First-principles data

Crystal  Space group  System  Functional  Remark  Result  observed
CsLaSe<sub>2</sub>  R-3m, no. 166  -  a fit to the RPA's screening (on r2SCAN's bands)  -  screening parameter 1.19 Å⁻¹  -
CsNaPd<sub>4</sub>P<sub>4</sub>  Amm2, no. 38  -  r2SCAN  -  net magnetization 0.0 μ_B/atom  -
NiFe<sub>2</sub>As<sub>2</sub>Te<sub>4</sub>  P2<sub>1</sub>/c, no. 14  -  r2SCAN+rVV10  -  net magnetization 0.0 μ_B/atom  -
Ga<sub>2</sub>ZrTeO<sub>8</sub>  P2, no. 3  -  HSE06  -  calculated band gap 3.9 eV  -
BaZnO<sub>2</sub>  P3<sub>1</sub>21, no. 152  -  HSE06  -  calculated lowest direct bandgap 3.96 eV  -
CsTaV<sub>2</sub>O<sub>8</sub>  P2<sub>1</sub>/m, no. 11  substitutional N impurity at the O site  r2SCAN  -  total Huang-Rhys (HR) factor of the defect centre 15.7; room-temperature linewidth of the acceptor emission band 0.64 eV  -
NeAs<sub>4</sub>XeO<sub>6</sub>  Cm, no. 8  -  vdW-DF3-opt2  -  crystallographic density D<sub>x</sub> 3.74 g/cm3; energy above the lowest-energy combination of other phases 13 meV atom⁻¹  -
Ac<sub>2</sub>Cu<sub>2</sub>In  P4/mbm, no. 127  -  r2SCAN  -  crystallographic density D<sub>x</sub> 8.61 g/cm3; energy above the lowest-energy combination of other phases 36 meV atom⁻¹; atomisation energy per atom 3.76 eV atom⁻¹; DOS(E<sub>F</sub>) 0.64 per eV per atom  -
VNiPt<sub>6</sub>  Pm, no. 6  -  r2SCAN  the magnetic order is undecided  net magnetization 0.2 μ_B/atom  -
NaLiPtSn (110)  F-43m, no. 216  -  r2SCAN  -  γ<sub>surf</sub> 0.4 J m⁻²  -
Pt<sub>3</sub>Cd (010)  Cmmm, no. 65  -  PBE  -  WF 4.8 eV  -
B2 RhAl  Pm-3m, no. 221  -  PBEsol  -  ΔH<sub>f</sub> -1.1 eV atom⁻¹  formation enthalpy -212.7 kJ/mol (powder, direct synthesis calorimetry)